- Tl (space group Im-3m): PBE lattice constant a 3.972 Å, ρ_calc 10.83 g/cm3, mean NN distance 3.440 Å [observed: a = 3.882 Å (β, cI2), density = 11.54 g/cm³ (β)]
- Pb2SSe (space group P4/nmm): rVV10 lattice constant a 4.339 Å, unit cell dimension c 12.29 Å, ρ_calc 7.538 g/cm3, mean NN distance 3.020 Å, minimum first-shell coordination distance d_min of S 2.989 Å, longest S–neighbour distance in the first coordination sphere 3.068 Å
- MoNbS4 (space group P-6m2), -1.2% biaxial strain in the (0001) plane: PBE+D3(BJ) lattice constant a 3.187 Å, unit cell dimension c 12.00 Å, ρ_calc 4.987 g/cm3, mean NN distance 2.425 Å, minimum first-shell coordination distance d_min of S 2.406 Å, longest S–neighbour distance in the first coordination sphere 2.444 Å
- OsRh3B8 (space group Amm2), -2.4% biaxial strain in the (001) plane: LDA lattice constant a 4.501 Å, b 5.655 Å, unit cell dimension c 8.074 Å, ρ_calc 9.462 g/cm3, mean NN distance 1.869 Å, minimum first-shell coordination distance d_min of Os 2.136 Å
- Mo2SSeTe2 (space group P3m1), +2% biaxial strain in the (0001) plane: r2SCAN+rVV10 lattice constant a 3.452 Å, ρ_calc 6.724 g/cm3, mean NN distance 2.606 Å, minimum first-shell coordination distance d_min of Se 2.575 Å, longest Se–neighbour distance in the first coordination sphere 2.575 Å
- CrTiCN (space group Cm), at 3 GPa: PBEsol lattice constant a 5.044 Å, b 2.982 Å, unit cell dimension c 5.025 Å, ρ_calc 5.886 g/cm3, mean NN distance 2.045 Å, minimum first-shell coordination distance d_min of C 2.014 Å
- SnGe₃Si₂N₈ (space group Pm): PBE lattice constant a 8.052 Å, b 3.097 Å, unit cell dimension c 8.140 Å, ρ_calc 4.741 g/cm3, mean NN distance 1.802 Å, conventional unit cell angle β 119.4 deg
- defect chalcopyrite HgGa2Se4 (space group I-4): r2SCAN lattice constant a 5.811 Å, unit cell dimension c 10.85 Å, ρ_calc 5.947 g/cm3, mean NN distance 2.460 Å [observed: a = 5.715, c = 10.78 Å (defect chalcopyrite, 298 K), density = 6.18 g/cm³ (defect chalcopyrite)]
- Li₂Cl₃ (space group R-3c): LDA lattice constant a 6.296 Å, unit cell dimension c 15.14 Å, ρ_calc 2.304 g/cm3, mean NN distance 2.371 Å
- AgInSn (space group Cm): PBE lattice constant a 11.12 Å, b 4.253 Å, unit cell dimension c 3.128 Å, ρ_calc 7.931 g/cm3, mean NN distance 3.092 Å, conventional unit cell angle β 104.8 deg
- AgCuS (space group Pnma), +1.5% uniaxial strain along [010]: PBE lattice constant a 8.316 Å, b 4.085 Å, unit cell dimension c 6.591 Å, ρ_calc 6.036 g/cm3, mean NN distance 2.337 Å, minimum first-shell coordination distance d_min of Cu 2.267 Å [observed: unstrained AgCuS (stromeyerite, Cmcm): density = 6.33 g/cm³ (calculated from X-ray cell)]
- GaSn3 (space group Fm-3m): PBE lattice constant a 7.484 Å, ρ_calc 6.747 g/cm3, mean NN distance 3.241 Å, minimum first-shell coordination distance d_min of Sn 3.241 Å, longest Sn–neighbour distance in the first coordination sphere 3.241 Å
- BaSnHf₂O₆ (space group P4/mmm), at 10 GPa: r2SCAN lattice constant a 4.068 Å, unit cell dimension c 8.131 Å, ρ_calc 8.749 g/cm3, mean NN distance 2.196 Å, avg. NN distance at the Sn site (12 neighbors) 2.866 Å
- K₂NaGaP₂ (space group Ibam), -1.5% uniaxial strain along [010]: PBE lattice constant a 6.688 Å, b 14.41 Å, unit cell dimension c 6.457 Å, ρ_calc 2.485 g/cm3, mean NN distance 2.804 Å, minimum first-shell coordination distance d_min of P 2.478 Å [observed: K2NaGaP2 (Ibam): a = 6.613, b = 14.49, c = 6.401 Å (diffraction, on the paper's own axes); unstrained K2NaGaP2 (orthorhombic, Ibam): density = 2.521 g/cm³ (X-ray density)]
- V₂Al₉Pb₃ (space group P-3m1): PBE lattice constant a 5.695 Å, unit cell dimension c 10.53 Å
- LuReNiAl (space group F-43m): PBEsol lattice constant a 6.271 Å, ρ_calc 12.04 g/cm3, mean NN distance 2.715 Å, minimum first-shell coordination distance d_min of Al 2.715 Å, longest Al–neighbour distance in the first coordination sphere 2.715 Å